First-principles data

Within DFT-PBEsol, Ta3VPt8Ni4 [I222] is found to have a volume of 14.1 Å³ per atom.

VW2CN2 [P-6m2] was studied in DFT (r2SCAN), where its volume equals 9.7 Å³ per atom.

TiPdGe [P-62m] was studied in DFT (r2SCAN), where its volume equals 15.6 Å³ per atom. Experiment gives it a volume of 15.52 Å³/atom (293 K, diffraction).

Within DFT-PBEsol, Y6BiSb2O6 [Fmmm] (remark: doubtful: it relaxed to a cell whose proportions differ from the given one's by over 8%) is found to have a volume of 19.2 Å³ per atom.